Computed values

## KIn2TiCl6 (R3, #146), -3% uniaxial strain along [1-100]
PET-OMat-S (machine-learned potential) results
energy relative to the unstrained cell: 0.516 meV/atom
uniaxial stress, positive in tension: -0.193 GPa

## Lu2ScAlO6 (C2/m)
HSE06 hybrid DFT results
mean electron mass: 0.53 m_e

## GdCoPbSi2 (Ama2, #40)
HSE06 hybrid DFT results
remark: doubtful: it includes the strain energy of another functional's geometry
energy of formation: -0.22 eV/atom

## Li2MgCdBi2 (P-4m2, #115)
MACE-MPA-0+D3(BJ) (machine-learned potential) results
remark: without LO-TO splitting
top optical phonon: 271 cm-1

## La2Au6Zn (P-3m1)
HSE06 hybrid DFT results
volume: 21.8 Å³/atom

## ordered Sb2S0.5Se2.5 (C2/m, #12), -1.2% biaxial strain in the (001) plane
PET-MAD-S 1.6 (machine-learned potential) results
volume: 28.4 Å³/atom

## SiZr3O8 (P-4m2, #115)
DFT (PBEsol) results
energy of formation: -3.07 eV/atom

## wurtzite-stannite Ag2HgSnSe4, +3% uniaxial strain along [010]
SOGGA results
volume: 27.2 Å³/atom
expt.: unstrained Ag2HgSnSe4 (Pmn21): volume 27.13 Å³/atom (diffraction)

## KGa6 (Pm-3m, #221)
PET-OMAD-S (machine-learned potential) results
remark: without LO-TO splitting
top optical phonon: 354 cm-1

## Na2CeN2 (P-3m1)
r2SCANh results
calculated smallest direct gap: 2.618 eV

## Zr2TiSn2Se10 (P3m1, #156), -1.6% uniaxial strain along [1-100]
rev-vdW-DF2 results
volume: 24.9 Å³/atom

## Tl2Ga2Se3S (Fmm2, #42)
mBEEF results
calculated band gap: 0.88 eV

## SnHg3S4 (Pmm2, #25)
SevenNet-0 (machine-learned potential) results
shear modulus (Hill average): 2.81 GPa
Young's modulus (Hill average): 8.26 GPa
highest zone-centre vibration of the computed cell: 249.0 cm⁻¹
energy relative to the I-42m order: 1.688 meV/atom
Poisson's ratio (Hill average): 0.468
longitudinal speed of sound in a polycrystal: 2.774 km/s

## C4H12Br4FeP (F-43m), -1% biaxial strain in the (001) plane
HSE06+D3 results
remark: without LO-TO splitting
top optical phonon: 3154 cm-1

## Pd8CuAg (P4/m, #83)
MACE-MPA-0 (machine-learned potential) results
bulk modulus: 138 GPa

## YCrRh6 (P4/mmm, #123)
MACE-MPA-0 (machine-learned potential) results
volume: 15.2 Å³/atom

## MgAg2Zn6 (C2/m, #12)
SevenNet-0 (machine-learned potential) results
energy of formation: -0.06 eV/atom

## La3YAu4Si4 (C2/m)
PET-OMat-S (machine-learned potential) results
remark: without LO-TO splitting
top optical phonon: 313 cm-1

## LaBiIn2O6 (P-6m2, #187)
r2SCAN meta-GGA results
energy of formation: -2.16 eV/atom

## C20H8Br2Mn2O8S2 (P-1)
rVV10 results
calculated band gap: 1.82 eV

## tetragonal TiRh, -3% uniaxial strain along [001]
DFT (PBEsol) results
volume: 14.4 Å³/atom
expt.: unstrained TiRh (P4/mmm): volume 14.60 Å³/atom (diffraction)

## silver indium selenide (P4_2/m, #84), +1% uniaxial strain along [100]
HSE06 hybrid DFT results
volume: 38.7 Å³/atom
expt.: unstrained AgInSe2 (I-42d): volume 27.27 Å³/atom (diffraction)

## HfAl8 (I4/mmm, #139)
LDA+SOC results
density of states within about 0.2 eV of the Fermi level: 0.464 states/eV per atom

## TlMgSbBr6 (P312)
GLLB-SC results
mean electron mass: 1.26 m_e

## Rb3NbO4 (I-42m, #121)
r2SCAN meta-GGA results
hole mass (harmonic mean over directions): 3.855 m_e
shear modulus (Hill average): 7.84 GPa
Young's modulus (Hill average): 21.73 GPa
elastic constant C11: 41.89 GPa
elastic constant C12: 25.34 GPa

## chromium disulfide (P-3m1, #164)
rev-vdW-DF2 results
density of states within about 0.4 eV of the Fermi level: 0.657 states/eV per atom
spin polarisation near the Fermi level: 80.29 %
largest spin moment on one atom: 2.300 μB

## HfSnSe2Te2 (Cm)
rVV10 results
remark: without LO-TO splitting
top optical phonon: 191 cm-1

## S2As2O9 (P21/c)
rVV10 results
mean electron mass: 1.27 m_e

## Sc4SiGeO10 (I-4m2, #119), +3% shear strain between [110] and [001]
rigid-ion Morse (force field) results
energy relative to the unstrained cell: 3.456 meV/atom
shear stress: 2.886 GPa

## MnNiN2 (I-42d, #122)
PET-OMat-S (machine-learned potential) results
volume: 9.9 Å³/atom

## MgZn4S3Se2 (R3m, #160)
AM05 results
calculated smallest direct gap: 1.384 eV

## EuCuSF (P4/nmm, #129), +2% uniaxial strain along [001], other dimensions held
r2SCAN meta-GGA results
largest spin moment on one atom: 6.568 μB
energy relative to the unstrained cell: 1.756 meV/atom
uniaxial stress, positive in tension: 2.175 GPa